Calculated properties

With r2SCAN, we obtain for Bi<sub>2</sub>K<sub>3</sub>CsO<sub>5</sub> in Cm a r²SCAN bandgap excluding SOC of 3.29 eV.

With r2SCAN, we obtain for C3H5N3O2 in Pna21 a r²SCAN bandgap excluding SOC of 4.83 eV.

Calculations on C<sub>9</sub>H<sub>11</sub>NO<sub>4</sub>S in P2<sub>1</sub> with r2SCAN yield a r²SCAN bandgap excluding SOC of 4.35 eV.

With r2SCAN, we obtain for Mg<sub>3</sub>Li<sub>2</sub>H<sub>8</sub> in Cmce a r²SCAN bandgap excluding SOC of 3.72 eV.

With r2SCAN, we obtain for NaCs<sub>2</sub>C<sub>6</sub>N<sub>9</sub> in P6<sub>3</sub>/m a r²SCAN bandgap excluding SOC of 4.93 eV.

With r2SCAN, we obtain for SnCdMgO<sub>4</sub> in Imma a r²SCAN bandgap excluding SOC of 2.23 eV.

Calculations on KCsSiOSe<sub>2</sub> in P-1 with r2SCAN yield a r²SCAN bandgap excluding SOC of 3.21 eV.

With r2SCAN, we obtain for HfSnB<sub>2</sub>O<sub>6</sub> in R-3 a r²SCAN bandgap excluding SOC of 4.06 eV.

Calculations on MgZnO2 in Pmc21 with r2SCAN yield a r²SCAN bandgap excluding SOC of 2.66 eV. Measurements on MgZnO2 (alloy, P63mc) find a band gap of 4.5 eV (film).

Calculations on CuAs3O8 in C2/m with r2SCAN yield a r²SCAN bandgap excluding SOC of 0.14 eV.

With r2SCAN, we obtain for Sr<sub>4</sub>P<sub>2</sub>O in P2<sub>1</sub>/m a r²SCAN bandgap excluding SOC of 0.79 eV.

Calculations on SnKRbO<sub>3</sub> in C2/c with r2SCAN yield a r²SCAN bandgap excluding SOC of 2.81 eV.

Calculations on BaCuH3 in Cmc21 with r2SCAN yield a r²SCAN bandgap excluding SOC of 1.78 eV.

Calculations on AuSBr in P2<sub>1</sub>/c with r2SCAN yield a r²SCAN bandgap excluding SOC of 1.25 eV.

With r2SCAN, we obtain for ScBi<sub>2</sub>Na<sub>3</sub>O<sub>6</sub> in C2/m a r²SCAN bandgap excluding SOC of 2.15 eV.

With r2SCAN, we obtain for YCuS2 in Pnma a r²SCAN bandgap excluding SOC of 1.90 eV.